Computed values

MS2 predicts that palladium metaarsenate (PdAs2O6) in P-31m, no. 162 (remark: doubtful: it includes the strain energy of another functional's geometry) has a formation enthalpy of -1.1 eV atom⁻¹.
MACE-MPA-0 (machine-learned potential) predicts that AuBiP2O7 in C2 has a formation enthalpy of -1.8 eV atom⁻¹.
Experiment gives WTe2 (Pmn21) a band gap of 0.07 eV (nanostructure, 1 layer, micro-focus laser ARPES at 30-40 K). HSEsol predicts that tungsten ditelluride (WTe2) in Pmn21, no. 31 has a computed electronic band gap of 0.0 eV.
DFT (PBEsol) predicts that an ultrathin sheet of HfTiS4 (+2% biaxial strain in its plane) has a computed minimum direct band gap of 0.578 eV.